Relaxed structures from a DFT study of Y on La's site in LaAlO3 (R-3c)

They can include metastable forms and reference structures, such as a clean host or a free molecule. Learned potentials proposed many of the starting structures, and made any amorphous part.

A periodic cell (Al16La15O48Y, charge +1, net moment 1 μB), relaxed in HSE06:
80
Lattice="-5.3688 3.0997 8.7405 -5.3688 -3.0997 -8.7405 0 -6.1993 8.7405" pbc="T T T"
Y -5.417 -3.276 -5.488
O -6.511 -2.406 -3.588
O -5.207 -4.702 -3.216
O -3.862 -2.362 -3.119
Al -5.358 -3.095 -2.218
O -6.837 -3.816 -1.241
O -5.531 -1.491 -1.188
La -5.355 -6.171 -1.137
La -8.064 -1.568 -1.088
La -2.686 -1.559 -1.099
O -4.152 -3.814 -0.901
Al -10.725 -0.022 0.017
O -6.581 -5.489 0.876
O -9.27 -0.847 0.889
O -3.908 -0.848 0.893
La -5.372 -3.078 1.085
O -3.906 -5.513 1.192
O -7.918 -3.16 1.167
O -2.553 -3.161 1.188
O -6.598 -0.799 1.218
O -1.173 -0.84 1.249
O -5.235 -7.862 1.344
Al -5.414 -6.173 2.162
Al -8.072 -1.543 2.177
Al -2.681 -1.542 2.178
O -9.562 -2.229 3.149
O -6.877 -6.82 3.175
O -5.443 -4.601 3.191
O -4.14 -2.255 3.17
O -8.309 0.072 3.207
O -2.793 0.086 3.152
La -8.058 -4.642 3.27
La -2.665 -4.62 3.26
La -5.33 0.002 3.264
O -4.163 -6.962 3.436
O -6.841 -2.26 3.45
O -1.441 -2.209 3.475
Al -8.032 -7.751 4.351
Al -5.365 -3.099 4.37
Al -8.029 1.508 4.386
O -9.287 -3.949 5.272
O -3.91 -3.916 5.281
O -6.577 0.718 5.261
La -5.423 -6.207 5.505
O -2.601 -6.24 5.478
O -6.599 -3.951 5.543
O -5.265 -1.615 5.547
La -8.046 -1.543 5.467
La -2.702 -1.549 5.469
O -7.945 -6.289 5.586
O -1.223 -3.931 5.564
O -3.877 0.688 5.554
Al -2.696 -4.638 6.547
Al -5.364 -0.004 6.546
Al -8.056 -4.644 6.559
O -4.14 -5.384 7.527
O -8.168 -3.024 7.539
O -6.833 -0.7 7.543
O -5.484 1.616 7.548
O -9.521 -5.323 7.591
La -5.368 -3.104 7.636
O -2.812 -3.047 7.566
O -6.81 -5.353 7.815
O -1.446 -5.372 7.846
O -4.142 -0.723 7.822
Al -5.367 -6.194 8.738
Al -8.055 -1.554 8.738
Al -2.683 -1.553 8.728
O -6.597 -2.389 9.643
La -8.047 -4.656 9.823
La -2.696 -4.634 9.838
La -5.369 -0.02 9.818
O -5.225 -4.706 9.908
O -3.903 -2.373 9.943
Al -5.375 -3.104 10.921
O -6.853 -3.841 11.891
O -5.513 -1.484 11.928
O -4.162 -3.814 12.214
Al -5.367 -0.001 13.107
La -5.357 -3.091 14.208

A periodic cell (Al16La15O48Y, charge +2), relaxed in DD-RSH-CAM:
80
Lattice="-5.3688 3.0997 8.7405 -5.3688 -3.0997 -8.7405 0 -6.1993 8.7405" pbc="T T T"
Y -5.362 -3.39 -5.336
O -6.549 -2.374 -3.546
O -5.24 -4.685 -3.269
O -3.904 -2.38 -3.194
Al -5.365 -3.094 -2.226
La -5.363 -6.149 -1.202
O -6.815 -3.845 -1.24
O -5.489 -1.51 -1.185
La -8.042 -1.601 -1.11
La -2.729 -1.582 -1.149
O -4.127 -3.816 -0.953
O -6.596 -5.605 0.836
O -9.282 -0.861 0.877
O -3.897 -0.823 0.898
O -2.51 -3.09 1.128
La -5.354 -3.034 1.066
O -3.953 -5.446 1.2
O -7.884 -3.177 1.151
O -6.597 -0.79 1.176
O -1.106 -0.651 1.295
O -4.793 -7.717 2.179
Al -5.493 -5.991 2.192
Al -8.054 -1.544 2.17
Al -2.655 -1.501 2.172
O -6.917 -6.733 3.199
La -2.674 -4.599 3.247
O -5.485 -4.525 3.176
O -9.529 -2.293 3.158
O -4.105 -2.26 3.162
O -8.24 0.014 3.22
O -2.801 0.091 3.169
O -4.23 -7.02 3.334
La -8.107 -4.605 3.294
La -5.336 -0.012 3.272
O -6.813 -2.247 3.425
O -1.418 -2.218 3.43
Al -5.378 -3.086 4.351
Al -0.019 -3.129 4.363
Al -8.005 1.46 4.372
O -9.352 -3.949 5.338
O -3.955 -3.932 5.276
O -6.592 0.708 5.282
O -2.641 -6.257 5.435
La -5.458 -6.185 5.5
O -6.649 -3.931 5.521
O -1.272 -3.923 5.533
La -8.015 -1.563 5.457
O -5.265 -1.613 5.52
La -2.729 -1.55 5.453
O -3.903 0.692 5.544
O -8.03 -6.274 5.604
Al -2.715 -4.647 6.53
Al -5.366 -0.025 6.534
Al -8.076 -4.646 6.571
O -4.123 -5.403 7.524
O -2.833 -3.056 7.55
O -6.815 -0.753 7.526
O -5.513 1.56 7.531
O -8.167 -3.055 7.577
La -5.371 -3.092 7.618
O -9.547 -5.292 7.722
O -6.782 -5.38 7.753
O -4.124 -0.723 7.799
O -1.415 -5.365 7.855
Al -5.369 2.933 8.642
Al -5.354 -6.197 8.713
Al -8.058 -1.552 8.728
Al -2.687 -1.571 8.714
O -6.622 -2.376 9.672
La -7.947 -4.674 9.788
La -2.75 -4.645 9.83
La -5.358 -0.048 9.81
O -5.255 -4.69 9.87
O -3.929 -2.35 9.932
Al -5.384 -3.102 10.916
O -6.856 -3.856 11.898
O -5.513 -1.506 11.948
O -4.185 -3.83 12.185
Al -2.684 -4.637 13.083
La -5.386 -3.114 14.16

A periodic cell (Al16La15O48Y), relaxed in DD-RSH-CAM:
80
Lattice="-5.3688 3.0997 8.7405 -5.3688 -3.0997 -8.7405 0 -6.1993 8.7405" pbc="T T T"
Al -5.367 -3.101 -8.724
Y -5.326 -3.108 -5.521
Al -5.375 -6.18 -4.376
Al -8.036 -1.562 -4.39
Al -2.704 -1.556 -4.375
O -6.519 -2.428 -3.591
O -5.227 -4.729 -3.172
O -3.879 -2.392 -3.147
Al -5.364 -3.104 -2.216
O -6.847 -3.797 -1.225
O -5.515 -1.488 -1.203
La -5.363 -6.192 -1.111
La -2.687 -1.56 -1.11
La -8.056 -1.547 -1.091
O -4.151 -3.813 -0.895
O -6.582 -5.486 0.89
O -9.267 -0.84 0.885
O -3.9 -0.842 0.89
La -5.376 -3.097 1.096
O -5.237 -7.857 1.248
O -3.899 -5.5 1.207
O -7.939 -3.164 1.184
O -2.545 -3.155 1.181
O -6.591 -0.826 1.206
O -1.171 -0.815 1.279
Al -5.373 -6.214 2.192
Al -8.072 -1.541 2.185
Al -2.673 -1.54 2.194
O -6.862 -6.893 3.15
O -5.494 -4.588 3.186
O -4.155 -2.268 3.162
O -9.573 -2.189 3.162
O -8.272 0.067 3.185
O -2.847 0.07 3.174
La -8.047 -4.665 3.267
La -2.684 -4.646 3.274
La -5.352 0.001 3.268
O -4.181 -6.942 3.482
O -6.848 -2.257 3.46
O -1.466 -2.238 3.484
Al -5.372 -3.099 4.368
O -9.273 -3.94 5.258
O -3.91 -3.933 5.275
O -6.587 0.715 5.259
O -2.56 -6.259 5.543
La -5.377 -6.208 5.457
O -5.246 -1.609 5.541
La -8.062 -1.547 5.462
La -2.684 -1.543 5.457
O -7.913 -6.282 5.556
O -6.59 -3.936 5.563
O -1.218 -3.939 5.568
O -3.879 0.711 5.578
Al -8.049 -4.65 6.551
Al -2.687 -4.65 6.555
Al -5.368 -0.005 6.552
O -9.523 -5.353 7.546
O -4.149 -5.367 7.535
O -6.839 -0.715 7.532
La -5.363 -3.101 7.636
O -8.181 -3.036 7.554
O -2.807 -3.04 7.558
O -5.505 1.607 7.569
O -6.828 -5.357 7.833
O -1.458 -5.37 7.85
O -4.151 -0.72 7.833
Al -5.37 -6.196 8.732
Al -8.051 -1.551 8.738
Al -2.689 -1.552 8.733
O -6.593 -2.385 9.64
La -8.063 -4.65 9.837
La -2.688 -4.649 9.839
La -5.374 0.008 9.84
O -5.24 -4.711 9.915
O -3.901 -2.39 9.938
Al -5.373 -3.098 10.919
O -6.853 -3.818 11.899
O -5.501 -1.475 11.921
O -4.159 -3.808 12.212
La -5.376 -3.095 14.209

A periodic cell (Al16La15O48Y, charge +1, net moment 1 μB), relaxed in DD-RSH-CAM with forces of up to 0.19 eV/Å left:
80
Lattice="-5.3688 3.0997 8.7405 -5.3688 -3.0997 -8.7405 0 -6.1993 8.7405" pbc="T T T"
Y -5.444 -3.309 -5.504
O -6.507 -2.395 -3.583
O -5.226 -4.702 -3.218
O -3.856 -2.368 -3.121
Al -5.353 -3.094 -2.222
O -6.838 -3.807 -1.237
O -5.519 -1.493 -1.182
La -5.356 -6.175 -1.137
La -8.066 -1.565 -1.088
La -2.681 -1.559 -1.099
O -4.154 -3.827 -0.905
Al -2.689 -4.656 -0.002
Al -10.727 -0.012 0.025
O -6.587 -5.48 0.876
O -9.271 -0.849 0.889
O -3.909 -0.837 0.903
La -5.37 -3.077 1.086
O -3.91 -5.521 1.189
O -7.932 -3.158 1.164
O -2.566 -3.16 1.184
O -1.177 -0.855 1.24
O -6.604 -0.801 1.214
O -5.236 -7.873 1.37
Al -5.432 -6.169 2.143
Al -8.077 -1.535 2.181
Al -2.684 -1.543 2.176
O -9.566 -2.224 3.15
O -6.876 -6.813 3.176
O -5.425 -4.61 3.19
O -4.139 -2.248 3.177
O -8.323 0.095 3.202
O -2.776 0.081 3.155
La -8.058 -4.646 3.271
La -2.649 -4.601 3.26
La -5.327 0.005 3.262
O -4.156 -6.947 3.446
O -6.845 -2.263 3.446
O -1.442 -2.222 3.467
Al -8.028 -7.749 4.346
Al -10.734 -3.102 4.368
Al -5.365 -3.102 4.368
Al -8.006 1.502 4.406
O -9.288 -3.939 5.279
O -3.911 -3.906 5.287
O -6.568 0.718 5.267
La -5.439 -6.198 5.532
O -2.61 -6.242 5.476
O -6.6 -3.957 5.539
O -5.269 -1.616 5.545
La -2.698 -1.552 5.468
La -8.049 -1.543 5.466
O -3.872 0.681 5.55
O -7.959 -6.288 5.584
O -1.225 -3.935 5.555
Al -2.695 -4.642 6.545
Al -5.363 -0.005 6.545
Al -8.059 -4.642 6.559
O -4.139 -5.378 7.535
O -8.152 -3.026 7.54
O -6.827 -0.701 7.55
O -5.467 1.615 7.55
O -9.519 -5.319 7.597
La -5.368 -3.104 7.638
O -2.802 -3.045 7.561
O -6.807 -5.364 7.803
O -1.448 -5.379 7.843
O -4.137 -0.729 7.81
Al -5.368 -6.193 8.743
Al -2.684 -1.553 8.726
O -6.597 -2.38 9.651
La -8.051 -4.659 9.817
La -2.688 -4.635 9.834
La -5.371 -0.023 9.812
O -5.235 -4.704 9.905
O -3.908 -2.38 9.932
Al -5.376 -3.106 10.922
O -6.854 -3.833 11.899
O -5.494 -1.481 11.926
O -4.162 -3.825 12.205
La -5.356 -3.09 14.21
